Relaxed structures from a DFT study of Co on Ge's site in GeSe2 (I-42d)

They can include metastable forms and reference structures, such as a clean host or a free molecule. Learned potentials proposed many of the starting structures, and made any amorphous part.

A periodic cell (CoGe15Se32, charge -1, net moment 2 μB), relaxed in r2SCAN+rVV10:
48
Lattice="-11.5864 0 0 0 -11.5864 0 -5.7932 -5.7932 9.6418" pbc="T T T"
Ge -5.791 -11.581 0.009
Ge -5.791 -5.791 0.012
Se -10.179 -10.086 1.021
Se -1.435 -1.49 1.034
Se -4.342 -10.151 1.23
Se -7.23 -7.251 1.208
Se -1.453 -7.217 1.212
Se -10.16 -4.365 1.21
Se -4.343 -4.345 1.209
Se -7.229 -1.438 1.226
Ge -11.554 -8.717 2.319
Ge -11.656 -2.878 2.323
Ge -5.796 -8.705 2.421
Ge -5.775 -2.882 2.415
Se -10.144 -13.058 3.529
Se -4.298 -13.054 3.616
Se -13.025 -10.122 3.567
Se -7.261 -10.109 3.645
Se -10.186 -7.26 3.626
Se -4.344 -7.26 3.613
Se -13.006 -4.336 3.649
Se -7.224 -4.319 3.616
Ge -14.44 -8.679 4.804
Ge -8.71 -8.656 4.839
Ge -14.472 -2.93 4.849
Ge -8.732 -2.899 4.79
Se -7.274 -13.065 6.014
Se -13.04 -13.03 6.037
Se -10.136 -10.153 6.019
Se -4.31 -10.109 6.019
Se -13.025 -7.212 6.001
Se -10.143 -4.376 5.98
Se -7.273 -7.231 6.068
Se -4.32 -4.351 6.09
Ge -14.486 -11.58 7.232
Ge -8.688 -11.594 7.22
Ge -14.494 -5.844 7.307
Ge -8.674 -5.727 7.291
Se -13.004 -15.94 8.421
Se -15.936 -13.027 8.422
Se -7.231 -10.151 8.406
Se -10.157 -7.212 8.418
Se -10.129 -13.021 8.452
Se -13.037 -10.148 8.453
Se -7.276 -15.949 8.568
Se -15.866 -7.214 8.609
Ge -5.8 -11.591 9.637
Co -5.801 -5.801 9.623

A periodic cell (CoGe15Se32, charge -1, net moment 4 μB), relaxed in r2SCAN+rVV10:
48
Lattice="-11.5864 0 0 0 -11.5864 0 -5.7932 -5.7932 9.6418" pbc="T T T"
Ge -5.795 -5.793 0.004
Ge -0.005 -5.791 0.003
Se -10.186 -10.173 1.182
Se -4.345 -10.151 1.217
Se -7.227 -7.254 1.204
Se -1.427 -7.247 1.208
Se -10.168 -4.336 1.203
Se -4.356 -4.343 1.206
Se -7.236 -1.443 1.203
Se -1.418 -1.42 1.16
Ge -11.537 -8.706 2.384
Ge -5.786 -8.699 2.418
Ge -11.65 -2.873 2.369
Ge -5.795 -2.888 2.412
Se -10.135 -13.051 3.565
Se -4.339 -13.05 3.623
Se -13.028 -10.114 3.601
Se -7.235 -10.118 3.64
Se -4.34 -7.259 3.622
Se -10.162 -7.224 3.644
Se -13.01 -4.352 3.648
Se -7.239 -4.32 3.625
Ge -14.453 -8.686 4.826
Ge -8.697 -8.658 4.817
Ge -8.731 -2.895 4.812
Ge -2.895 -2.923 4.819
Se -13.046 -13.043 6.022
Se -7.272 -13.042 6.011
Se -10.127 -10.138 6.012
Se -4.323 -10.148 6.01
Se -13.013 -7.216 5.986
Se -7.263 -7.245 6.05
Se -10.155 -4.371 5.985
Se -4.319 -4.346 6.051
Ge -14.486 -11.598 7.227
Ge -8.69 -11.579 7.223
Ge -14.492 -5.843 7.255
Ge -8.666 -5.732 7.251
Se -13.032 -15.949 8.425
Se -15.94 -13.031 8.434
Se -10.126 -13.018 8.447
Se -13.044 -10.156 8.442
Se -7.234 -10.141 8.423
Se -10.128 -7.205 8.428
Se -7.205 -15.964 8.46
Se -15.95 -7.197 8.454
Ge -11.586 -5.788 9.636
Co -5.794 -5.796 9.632

A periodic cell (CoGe15Se32, charge +1), relaxed in r2SCAN+rVV10:
48
Lattice="-11.5864 0 0 0 -11.5864 0 -5.7932 -5.7932 9.6418" pbc="T T T"
Ge -5.799 -5.797 0
Ge -0.003 -5.787 0.005
Ge -5.791 0.001 0
Se -10.255 -10.257 1.107
Se -1.349 -1.334 1.111
Se -4.333 -10.154 1.202
Se -7.233 -7.255 1.203
Se -1.45 -7.284 1.168
Se -10.145 -4.305 1.171
Se -4.365 -4.343 1.203
Se -7.257 -1.431 1.184
Ge -11.619 -8.731 2.404
Ge -5.783 -8.694 2.399
Ge -11.564 -2.854 2.397
Ge -5.802 -2.874 2.385
Se -4.285 -13.027 3.545
Se -10.111 -13.016 3.622
Se -13.046 -10.16 3.641
Se -7.26 -10.124 3.592
Se -10.166 -7.285 3.583
Se -4.334 -7.262 3.611
Se -13.014 -4.315 3.578
Se -7.224 -4.309 3.62
Ge -8.688 -14.475 4.834
Ge -14.482 -8.693 4.838
Ge -8.693 -8.689 4.819
Ge -2.899 -2.899 4.8
Se -13.052 -13.049 6.03
Se -10.124 -10.15 6.023
Se -13.054 -7.224 6.044
Se -7.232 -7.232 5.994
Se -10.122 -4.351 6.049
Se -4.366 -4.329 6
Se -7.238 -13.083 6.094
Se -4.345 -10.106 6.077
Ge -14.488 -11.603 7.243
Ge -8.68 -11.576 7.246
Ge -14.512 -5.77 7.223
Ge -8.663 -5.797 7.228
Se -15.954 -13.038 8.445
Se -10.128 -13.019 8.442
Se -13.04 -10.158 8.436
Se -7.228 -10.126 8.446
Se -7.138 -16.03 8.543
Se -13.066 -15.943 8.461
Se -10.088 -7.225 8.471
Se -16.04 -7.14 8.494
Co -5.789 -5.806 9.623

A periodic cell (CoGe15Se32, charge +1, net moment 2 μB), relaxed in r2SCAN+rVV10:
48
Lattice="-11.5864 0 0 0 -11.5864 0 -5.7932 -5.7932 9.6418" pbc="T T T"
Ge -5.798 -11.573 0.007
Ge -11.583 -5.793 0.007
Ge -5.798 -5.792 0.006
Se -10.215 -10.306 1.127
Se -1.38 -1.312 1.089
Se -4.345 -10.151 1.219
Se -7.217 -7.254 1.223
Se -1.432 -7.285 1.18
Se -10.151 -4.318 1.191
Se -4.37 -4.344 1.222
Se -7.236 -1.433 1.207
Ge -11.599 -8.754 2.38
Ge -5.778 -8.693 2.435
Ge -5.796 -2.877 2.419
Ge -11.585 -2.841 2.364
Se -10.138 -7.298 3.548
Se -13.042 -4.3 3.544
Se -10.136 -13.008 3.604
Se -4.316 -13.004 3.583
Se -13.025 -10.167 3.642
Se -7.228 -10.156 3.623
Se -4.322 -7.244 3.62
Se -7.234 -4.323 3.625
Ge -14.46 -8.685 4.827
Ge -8.688 -8.709 4.803
Ge -8.72 -2.898 4.807
Ge -2.898 -2.881 4.794
Se -13.052 -13.046 6.04
Se -10.114 -10.15 6.034
Se -13.016 -7.212 6.012
Se -7.283 -7.219 6.003
Se -10.18 -4.37 5.964
Se -4.316 -4.351 6.004
Se -7.272 -13.112 6.098
Se -4.317 -10.096 6.08
Ge -14.454 -5.771 7.233
Ge -8.741 -5.785 7.204
Ge -14.479 -11.597 7.261
Ge -8.691 -11.587 7.267
Se -15.944 -13.041 8.449
Se -13.033 -10.144 8.445
Se -7.215 -10.134 8.434
Se -7.265 -15.998 8.504
Se -13.047 -15.905 8.468
Se -10.132 -13.034 8.463
Se -10.111 -7.235 8.481
Se -15.915 -7.144 8.54
Co -5.81 -5.778 9.556

A periodic cell (CoGe15Se32, charge +1, net moment 4 μB), relaxed in r2SCAN+rVV10 with forces of up to 0.14 eV/Å left:
48
Lattice="-11.5864 0 0 0 -11.5864 0 -5.7932 -5.7932 9.6418" pbc="T T T"
Ge -5.789 -11.586 0.002
Ge -5.811 -5.807 0.012
Se -10.209 -10.112 1.028
Se -1.391 -1.44 1.036
Se -4.348 -10.153 1.224
Se -7.249 -7.269 1.211
Se -1.458 -7.225 1.202
Se -4.373 -4.354 1.216
Se -10.137 -4.339 1.182
Se -7.233 -1.425 1.219
Ge -11.597 -8.704 2.37
Ge -5.793 -8.694 2.421
Ge -11.606 -2.892 2.357
Ge -5.794 -2.881 2.416
Se -10.173 -13.018 3.578
Se -4.278 -13.038 3.573
Se -13.017 -10.167 3.593
Se -7.256 -10.114 3.64
Se -10.181 -7.255 3.619
Se -4.321 -7.257 3.606
Se -13.025 -4.352 3.596
Se -7.253 -4.311 3.619
Ge -8.744 -14.469 4.805
Ge -14.442 -8.696 4.8
Ge -8.681 -8.651 4.844
Ge -2.893 -2.925 4.817
Se -13.048 -13.058 6.038
Se -10.122 -10.132 6.025
Se -4.316 -10.091 6.048
Se -13.024 -7.235 6.031
Se -10.153 -4.388 5.995
Se -4.355 -4.357 6.029
Se -7.28 -13.094 6.059
Se -7.232 -7.208 6.051
Ge -14.483 -11.592 7.231
Ge -8.694 -11.584 7.239
Ge -14.476 -5.787 7.245
Ge -8.685 -5.769 7.266
Se -13.015 -15.925 8.431
Se -15.953 -13.039 8.411
Se -7.211 -10.137 8.402
Se -10.126 -7.244 8.448
Se -10.123 -13.024 8.461
Se -13.044 -10.156 8.453
Se -7.227 -15.987 8.569
Se -15.893 -7.163 8.607
Ge -5.793 -11.588 9.626
Co -5.785 -5.798 9.627

A periodic cell (CoGe15Se32, charge +3), relaxed in r2SCAN+rVV10:
48
Lattice="-11.5864 0 0 0 -11.5864 0 -5.7932 -5.7932 9.6418" pbc="T T T"
Ge -5.784 -5.795 0.025
Co -11.553 -0.034 0.001
Ge -11.613 -5.829 0.066
Se -1.459 -7.447 1.144
Se -7.251 -1.449 1.132
Se -1.357 -1.314 1.112
Se -10.206 -10.379 1.2
Se -4.365 -10.127 1.183
Se -7.24 -7.222 1.235
Se -10.164 -4.345 1.241
Se -4.336 -4.335 1.203
Ge -5.785 -8.658 2.415
Ge -11.58 -2.854 2.442
Ge -5.786 -2.867 2.364
Ge -11.584 -8.799 2.472
Se -4.287 -12.991 3.516
Se -10.107 -12.99 3.638
Se -7.225 -10.126 3.614
Se -10.18 -7.294 3.63
Se -4.229 -7.259 3.557
Se -13.034 -4.306 3.619
Se -7.207 -4.309 3.605
Se -12.989 -10.24 3.745
Ge -8.658 -14.472 4.829
Ge -2.947 -14.459 4.812
Ge -8.675 -8.697 4.842
Ge -14.458 -8.725 4.86
Se -4.417 -4.415 5.909
Se -10.099 -10.169 6.044
Se -7.206 -7.212 6
Se -10.113 -4.353 6.018
Se -13.097 -13.073 6.089
Se -4.366 -10.069 6.117
Se -13.027 -7.235 6.053
Se -7.205 -13.136 6.158
Ge -14.519 -5.793 7.186
Ge -8.644 -5.76 7.232
Ge -14.513 -11.576 7.287
Ge -8.662 -11.605 7.281
Se -13.13 -15.923 8.444
Se -12.99 -10.148 8.412
Se -7.018 -16 8.526
Se -15.937 -13.037 8.496
Se -10.121 -13.042 8.472
Se -7.216 -10.15 8.492
Se -16.081 -7.175 8.465
Se -10.04 -7.202 8.493
Ge -11.601 -17.348 9.611

A periodic cell (CoGe15Se32, charge +3, net moment 2 μB), relaxed in r2SCAN+rVV10:
48
Lattice="-11.5864 0 0 0 -11.5864 0 -5.7932 -5.7932 9.6418" pbc="T T T"
Ge -11.584 -5.778 0.05
Ge -5.778 -5.811 0.038
Se -10.232 -10.308 1.121
Se -7.281 -1.499 1.098
Se -1.351 -1.3 1.111
Se -4.386 -10.19 1.199
Se -1.447 -7.342 1.154
Se -7.26 -7.239 1.22
Se -10.126 -4.285 1.197
Se -4.338 -4.347 1.227
Ge -11.608 -8.75 2.437
Ge -5.816 -8.698 2.396
Ge -5.801 -2.873 2.374
Ge -11.545 -2.814 2.417
Se -4.292 -12.986 3.502
Se -4.283 -7.28 3.54
Se -10.079 -12.957 3.628
Se -7.272 -10.145 3.606
Se -10.18 -7.284 3.618
Se -13.001 -4.272 3.588
Se -7.242 -4.296 3.605
Se -13.002 -10.212 3.687
Ge -8.675 -14.456 4.845
Ge -2.933 -14.45 4.788
Ge -14.456 -8.705 4.828
Ge -8.697 -8.693 4.839
Se -4.408 -4.369 5.897
Se -10.115 -10.205 6.035
Se -13.033 -7.214 6.031
Se -7.223 -7.235 6.001
Se -10.134 -4.34 6.027
Se -13.079 -13.047 6.051
Se -4.357 -10.051 6.104
Se -7.211 -13.122 6.157
Ge -14.534 -5.765 7.157
Ge -8.666 -5.776 7.21
Ge -14.503 -11.568 7.26
Ge -8.662 -11.606 7.304
Se -12.959 -10.147 8.393
Se -16.095 -7.144 8.434
Se -7.115 -16.001 8.536
Se -13.153 -15.931 8.46
Se -10.13 -13.052 8.473
Se -15.928 -13.017 8.488
Se -7.221 -10.121 8.482
Se -10.067 -7.22 8.465
Ge -11.631 -5.792 9.595
Co -5.783 -5.798 9.607

A periodic cell (CoGe15Se32, charge -3), relaxed in r2SCAN+rVV10 with forces of up to 0.11 eV/Å left:
48
Lattice="-11.5864 0 0 0 -11.5864 0 -5.7932 -5.7932 9.6418" pbc="T T T"
Ge -11.559 -5.807 0.095
Co -11.584 -11.749 0.516
Se -1.663 -1.745 0.678
Se -10.191 -9.833 0.91
Se -4.321 -10.205 1.17
Se -7.153 -7.25 1.166
Se -4.267 -4.346 1.171
Se -1.445 -7.178 1.339
Se -7.197 -1.489 1.27
Se -10.262 -4.314 1.372
Ge -11.903 -2.774 2.269
Ge -11.526 -8.693 2.412
Ge -5.759 -8.74 2.372
Ge -5.742 -2.966 2.447
Se -10.664 -12.401 2.591
Se -4.241 -13.07 3.571
Se -7.235 -10.157 3.563
Se -4.351 -7.275 3.589
Se -12.969 -10.154 3.678
Se -7.091 -4.368 3.701
Se -10.178 -7.272 3.773
Se -12.921 -4.282 3.844
Ge -8.769 -14.312 4.607
Ge -14.459 -8.681 4.81
Ge -8.65 -8.729 4.85
Ge -14.51 -14.505 4.919
Se -9.984 -10.358 5.964
Se -7.102 -13.249 6.144
Se -13.086 -12.998 6.106
Se -4.331 -10.079 6.062
Se -7.207 -7.386 6.129
Se -13.169 -7.167 6.085
Se -9.918 -4.41 6.051
Se -4.398 -4.273 6.182
Ge -8.498 -11.757 7.208
Ge -14.478 -11.495 7.303
Ge -8.583 -5.798 7.339
Ge -14.64 -5.815 7.421
Se -10.236 -7.284 8.341
Se -10.098 -13.08 8.414
Se -7.195 -10.223 8.445
Se -13.036 -15.955 8.465
Se -12.951 -10.095 8.469
Se -6.991 -16.232 8.611
Se -15.801 -12.988 8.567
Se -16.039 -7.155 8.709
Ge -11.49 -11.588 9.613
Ge -11.595 -5.857 9.614

A periodic cell (CoGe15Se32, charge -3, net moment 2 μB), relaxed in r2SCAN+rVV10:
48
Lattice="-11.5864 0 0 0 -11.5864 0 -5.7932 -5.7932 9.6418" pbc="T T T"
Ge -11.559 -5.812 0.091
Co -11.553 -11.816 0.506
Se -1.717 -1.749 0.729
Se -10.194 -9.851 0.926
Se -4.323 -10.19 1.191
Se -7.17 -7.253 1.172
Se -4.286 -4.342 1.175
Se -1.443 -7.168 1.348
Se -7.19 -1.477 1.281
Se -10.248 -4.324 1.355
Ge -11.921 -2.82 2.25
Ge -11.512 -8.681 2.412
Ge -5.772 -8.74 2.387
Ge -5.745 -2.958 2.461
Se -10.695 -12.449 2.625
Se -4.269 -13.068 3.616
Se -7.242 -10.152 3.591
Se -12.977 -10.139 3.645
Se -4.36 -7.27 3.597
Se -7.118 -4.346 3.707
Se -10.155 -7.247 3.765
Se -12.936 -4.292 3.846
Ge -8.795 -14.3 4.609
Ge -14.444 -8.673 4.796
Ge -14.515 -14.509 4.928
Ge -8.649 -8.706 4.863
Se -9.999 -10.323 5.981
Se -4.309 -10.107 6.02
Se -13.068 -7.174 5.978
Se -9.94 -4.406 6.03
Se -7.131 -13.229 6.13
Se -13.072 -13.017 6.108
Se -7.222 -7.366 6.167
Se -4.361 -4.323 6.179
Ge -8.51 -11.729 7.212
Ge -14.475 -11.51 7.293
Ge -14.543 -5.864 7.355
Ge -8.586 -5.757 7.361
Se -10.235 -7.263 8.327
Se -10.097 -13.058 8.423
Se -7.187 -10.209 8.449
Se -13.027 -15.965 8.462
Se -12.978 -10.094 8.479
Se -15.81 -13.001 8.555
Se -15.916 -7.203 8.601
Se -7.088 -16.173 8.698
Ge -11.511 -11.586 9.62
Ge -11.584 -5.845 9.627

A periodic cell (CoGe15Se32, charge -3, net moment 4 μB), relaxed in r2SCAN+rVV10:
48
Lattice="-11.5864 0 0 0 -11.5864 0 -5.7932 -5.7932 9.6418" pbc="T T T"
Co -11.586 -11.579 0.042
Ge -5.81 -5.827 0.04
Se -1.484 -1.487 1.144
Se -7.18 -1.425 1.136
Se -4.317 -10.153 1.152
Se -10.14 -10.085 1.177
Se -1.417 -7.235 1.237
Se -10.21 -4.348 1.157
Se -4.353 -4.337 1.192
Se -7.24 -7.267 1.256
Ge -11.714 -2.894 2.334
Ge -5.815 -8.781 2.424
Ge -11.45 -8.659 2.41
Ge -5.771 -2.853 2.393
Se -10.136 -13.077 3.467
Se -13.018 -10.1 3.541
Se -4.339 -7.299 3.567
Se -7.231 -4.294 3.564
Se -4.346 -13.064 3.677
Se -7.233 -10.102 3.713
Se -10.129 -7.214 3.726
Se -13.006 -4.348 3.715
Ge -14.439 -8.695 4.79
Ge -8.739 -2.885 4.766
Ge -14.488 -14.523 4.899
Ge -8.691 -8.654 5.061
Se -13.014 -12.978 6.004
Se -7.306 -13.042 5.995
Se -10.353 -10.396 5.981
Se -4.314 -10.133 6.001
Se -13.028 -7.221 5.963
Se -7.086 -6.971 5.968
Se -10.128 -4.344 5.969
Se -4.362 -4.393 6.075
Ge -14.477 -11.574 7.228
Ge -8.818 -11.646 7.196
Ge -8.541 -5.633 7.236
Ge -14.522 -5.891 7.284
Se -12.983 -15.962 8.336
Se -7.301 -10.19 8.338
Se -10.084 -7.176 8.285
Se -15.956 -13.017 8.392
Se -13.091 -10.163 8.539
Se -7.282 -15.875 8.601
Se -10.114 -13.086 8.579
Se -15.848 -7.233 8.574
Ge -11.522 -5.793 9.545
Ge -5.846 -11.588 9.608

A periodic cell (CoGe15Se32, charge -2, net moment 3 μB), relaxed in r2SCAN+rVV10:
48
Lattice="-11.5864 0 0 0 -11.5864 0 -5.7932 -5.7932 9.6418" pbc="T T T"
Ge -11.592 -5.79 0.024
Se -10.146 -10.101 1.141
Se -1.458 -1.477 1.134
Se -4.352 -10.151 1.203
Se -7.222 -7.261 1.195
Se -1.415 -7.234 1.247
Se -10.186 -4.341 1.239
Se -4.358 -4.338 1.201
Se -7.225 -1.446 1.192
Ge -11.49 -8.716 2.373
Ge -5.793 -8.716 2.418
Ge -11.698 -2.856 2.366
Ge -5.792 -2.882 2.416
Se -10.14 -13.038 3.533
Se -4.348 -13.058 3.649
Se -13.023 -10.123 3.564
Se -4.345 -7.263 3.606
Se -7.238 -4.322 3.614
Se -7.243 -10.121 3.652
Se -10.163 -7.217 3.683
Se -13.005 -4.354 3.693
Ge -14.44 -8.694 4.793
Ge -8.687 -8.646 4.837
Ge -14.493 -2.938 4.849
Ge -8.742 -2.885 4.787
Se -13.017 -7.211 5.943
Se -10.153 -4.373 5.949
Se -13.058 -13.032 6.034
Se -7.277 -13.039 5.994
Se -10.118 -10.141 6.022
Se -4.314 -10.145 5.987
Se -7.253 -7.243 6.077
Se -4.325 -4.349 6.099
Ge -14.499 -11.586 7.233
Ge -8.68 -11.587 7.227
Ge -14.504 -5.889 7.275
Ge -8.652 -5.691 7.26
Se -13.017 -15.959 8.388
Se -15.938 -13.026 8.445
Se -13.049 -10.146 8.449
Se -7.238 -10.147 8.434
Se -10.139 -7.202 8.386
Se -7.265 -15.925 8.481
Se -10.121 -13.024 8.454
Se -15.881 -7.249 8.496
Ge -11.588 -11.585 9.64
Ge -11.582 -5.793 9.607
Co -5.791 -5.797 9.63

A periodic cell (CoGe15Se32, charge -2, net moment 5 μB), relaxed in r2SCAN+rVV10 with forces of up to 0.11 eV/Å left:
48
Lattice="-11.5864 0 0 0 -11.5864 0 -5.7932 -5.7932 9.6418" pbc="T T T"
Ge -11.587 -5.789 0.039
Ge -5.802 -11.587 0.06
Se -10.218 -10.203 1.114
Se -4.356 -4.337 1.131
Se -1.385 -1.396 1.129
Se -7.19 -7.23 1.161
Se -1.433 -7.243 1.239
Se -10.154 -4.343 1.237
Se -4.338 -10.146 1.259
Se -7.256 -1.439 1.264
Ge -11.559 -8.757 2.371
Ge -5.753 -8.641 2.428
Ge -5.83 -2.953 2.417
Ge -11.612 -2.83 2.379
Se -10.118 -13.06 3.611
Se -4.33 -13.097 3.565
Se -13.028 -10.13 3.63
Se -7.236 -10.08 3.588
Se -10.148 -7.265 3.576
Se -13.015 -4.332 3.594
Se -4.324 -7.234 3.663
Se -7.237 -4.341 3.673
Ge -8.695 -8.656 4.811
Ge -2.894 -2.931 4.806
Ge -14.434 -8.678 4.919
Ge -8.733 -14.502 4.975
Se -7.137 -12.839 5.924
Se -12.927 -7.074 5.95
Se -10.327 -4.562 5.93
Se -13.07 -13.053 6.033
Se -4.411 -10.244 5.961
Se -10.107 -10.115 6.036
Se -7.303 -7.256 6.09
Se -4.304 -4.327 6.075
Ge -14.549 -11.62 7.216
Ge -8.611 -11.547 7.202
Ge -8.78 -5.762 7.246
Ge -14.438 -5.807 7.263
Se -7.243 -15.976 8.372
Se -10.088 -13.024 8.359
Se -13.053 -10.17 8.376
Se -15.934 -7.191 8.4
Se -13.052 -15.929 8.537
Se -15.93 -13.052 8.51
Se -7.247 -10.115 8.514
Se -10.13 -7.239 8.546
Co -5.811 -5.794 9.539
Ge -11.557 -11.593 9.562

A periodic cell (CoGe15Se32, net moment 1 μB), relaxed in r2SCAN+rVV10 with forces of up to 0.19 eV/Å left:
48
Lattice="-11.5864 0 0 0 -11.5864 0 -5.7932 -5.7932 9.6418" pbc="T T T"
Ge -5.789 -11.583 0.01
Ge -5.793 -5.797 0.013
Ge -0.006 -5.791 -0.001
Se -10.263 -10.282 1.065
Se -1.351 -1.305 1.065
Se -4.347 -10.152 1.231
Se -7.226 -7.258 1.215
Se -1.449 -7.238 1.205
Se -10.158 -4.337 1.199
Se -4.358 -4.344 1.216
Se -7.229 -1.441 1.216
Ge -11.611 -8.765 2.34
Ge -11.587 -2.817 2.338
Ge -5.789 -8.7 2.431
Ge -5.784 -2.88 2.423
Se -10.157 -7.32 3.541
Se -10.103 -13.014 3.576
Se -4.29 -13.032 3.59
Se -13.052 -10.158 3.613
Se -7.254 -10.134 3.627
Se -4.338 -7.262 3.633
Se -13.01 -4.282 3.557
Se -7.216 -4.323 3.635
Ge -14.454 -8.687 4.836
Ge -8.699 -8.685 4.822
Ge -14.473 -2.906 4.822
Ge -8.716 -2.899 4.809
Se -13.047 -13.039 6.045
Se -10.127 -10.151 6.029
Se -13.023 -7.208 6.011
Se -7.276 -7.215 6.023
Se -10.166 -4.373 5.97
Se -4.328 -4.347 6.037
Se -7.273 -13.093 6.081
Se -4.317 -10.103 6.075
Ge -8.688 -11.583 7.25
Ge -8.711 -5.754 7.241
Ge -14.484 -11.597 7.258
Ge -14.48 -5.804 7.265
Se -13.024 -15.932 8.45
Se -15.95 -13.043 8.441
Se -7.226 -10.13 8.428
Se -7.279 -15.967 8.547
Se -10.129 -13.026 8.457
Se -13.038 -10.152 8.46
Se -10.122 -7.227 8.457
Se -15.883 -7.182 8.589
Co -5.811 -5.791 9.498

A periodic cell (CoGe15Se32, net moment 3 μB), relaxed in r2SCAN+rVV10 with forces of up to 0.16 eV/Å left:
48
Lattice="-11.5864 0 0 0 -11.5864 0 -5.7932 -5.7932 9.6418" pbc="T T T"
Ge -5.792 -11.578 0.022
Ge -5.796 -5.795 0.016
Se -1.394 -1.437 1.046
Se -10.218 -10.155 1.053
Se -4.34 -10.158 1.245
Se -7.229 -7.259 1.213
Se -1.46 -7.227 1.19
Se -10.146 -4.356 1.191
Se -4.358 -4.345 1.215
Se -7.238 -1.428 1.23
Ge -11.594 -8.709 2.346
Ge -11.613 -2.889 2.346
Ge -5.788 -8.694 2.431
Ge -5.784 -2.877 2.418
Se -10.146 -13.035 3.556
Se -4.276 -13.043 3.589
Se -13.023 -10.15 3.594
Se -7.251 -10.118 3.642
Se -10.175 -7.264 3.593
Se -4.329 -7.255 3.622
Se -13.014 -4.343 3.609
Se -7.22 -4.311 3.635
Ge -14.44 -8.684 4.815
Ge -8.707 -8.664 4.826
Ge -14.467 -2.924 4.828
Ge -8.735 -2.895 4.801
Se -7.28 -13.084 6.048
Se -13.037 -13.039 6.032
Se -10.133 -10.15 6.01
Se -4.309 -10.103 6.043
Se -13.028 -7.222 6.035
Se -7.266 -7.222 6.04
Se -10.159 -4.372 5.989
Se -4.339 -4.35 6.043
Ge -14.476 -11.59 7.234
Ge -8.696 -11.584 7.229
Ge -14.481 -5.793 7.275
Ge -8.701 -5.76 7.259
Se -13.008 -15.928 8.441
Se -15.948 -13.03 8.412
Se -7.217 -10.143 8.399
Se -10.153 -7.22 8.44
Se -7.226 -15.989 8.539
Se -10.125 -13.02 8.459
Se -13.041 -10.153 8.458
Se -15.922 -7.17 8.578
Ge -5.796 -11.588 9.629
Co -5.803 -5.799 9.613

A periodic cell (CoGe15Se32, net moment 5 μB), relaxed in r2SCAN+rVV10:
48
Lattice="-11.5864 0 0 0 -11.5864 0 -5.7932 -5.7932 9.6418" pbc="T T T"
Ge -5.805 -5.796 0.008
Se -10.199 -10.115 1.107
Se -1.419 -1.415 1.129
Se -4.347 -10.149 1.214
Se -7.242 -7.261 1.2
Se -1.435 -7.256 1.205
Se -10.167 -4.324 1.186
Se -4.367 -4.346 1.213
Se -7.227 -1.435 1.204
Ge -11.567 -8.704 2.409
Ge -5.79 -8.692 2.409
Ge -11.634 -2.879 2.374
Ge -5.799 -2.889 2.419
Se -10.157 -13.03 3.572
Se -4.327 -13.046 3.615
Se -13.025 -10.154 3.6
Se -7.257 -10.11 3.62
Se -4.329 -7.265 3.611
Se -13.033 -4.347 3.614
Se -7.254 -4.319 3.619
Se -10.168 -7.241 3.652
Ge -8.733 -14.469 4.805
Ge -14.451 -8.702 4.81
Ge -8.679 -8.657 4.842
Ge -2.903 -2.922 4.821
Se -13.048 -13.056 6.031
Se -7.281 -13.061 6.036
Se -10.127 -10.126 6.025
Se -4.322 -10.122 6.031
Se -13.019 -7.229 5.995
Se -10.146 -4.369 5.995
Se -4.35 -4.355 6.033
Se -7.227 -7.23 6.051
Ge -14.486 -11.598 7.227
Ge -8.697 -11.577 7.232
Ge -14.478 -5.811 7.219
Ge -8.662 -5.751 7.241
Se -13.032 -15.95 8.429
Se -15.949 -13.036 8.421
Se -13.047 -10.157 8.443
Se -7.227 -10.143 8.421
Se -10.102 -7.22 8.44
Se -7.207 -15.982 8.507
Se -10.128 -13.016 8.453
Se -15.887 -7.183 8.521
Ge -5.798 -11.591 9.637
Co -17.357 -5.812 9.637
Ge -11.575 -5.794 9.634

A periodic cell (CoGe15Se32, charge +2, net moment 1 μB), relaxed in r2SCAN+rVV10:
48
Lattice="-11.5864 0 0 0 -11.5864 0 -5.7932 -5.7932 9.6418" pbc="T T T"
Ge -11.574 -5.785 0.028
Ge -5.804 -5.791 0.004
Se -10.24 -10.301 1.15
Se -1.346 -1.304 1.12
Se -4.341 -10.151 1.198
Se -7.241 -7.251 1.202
Se -1.445 -7.318 1.157
Se -10.125 -4.279 1.168
Se -4.363 -4.335 1.199
Se -7.254 -1.416 1.171
Ge -11.609 -8.725 2.437
Ge -5.787 -8.683 2.396
Ge -11.555 -2.856 2.409
Ge -5.802 -2.863 2.375
Se -4.276 -13.008 3.524
Se -7.268 -10.125 3.581
Se -10.166 -7.267 3.608
Se -4.32 -7.261 3.599
Se -13.026 -4.312 3.567
Se -7.221 -4.295 3.619
Se -10.13 -13 3.65
Se -13.015 -10.179 3.675
Ge -8.683 -14.466 4.837
Ge -14.478 -8.696 4.835
Ge -8.68 -8.678 4.826
Ge -2.908 -2.888 4.793
Se -13.058 -13.054 6.035
Se -10.102 -10.148 6.028
Se -13.044 -7.222 6.041
Se -7.215 -7.203 5.989
Se -10.128 -4.347 6.038
Se -4.382 -4.34 5.97
Se -7.221 -13.113 6.131
Se -4.349 -10.096 6.079
Ge -14.49 -11.599 7.247
Ge -14.509 -5.761 7.195
Ge -8.666 -5.786 7.224
Ge -8.669 -11.578 7.26
Se -13.034 -10.155 8.426
Se -13.096 -15.927 8.462
Se -15.949 -13.033 8.456
Se -10.118 -13.014 8.459
Se -7.21 -10.129 8.46
Se -10.056 -7.224 8.493
Se -16.066 -7.14 8.467
Se -7.112 -16.009 8.55
Ge -11.587 -17.366 9.623
Co -17.362 -5.798 9.624
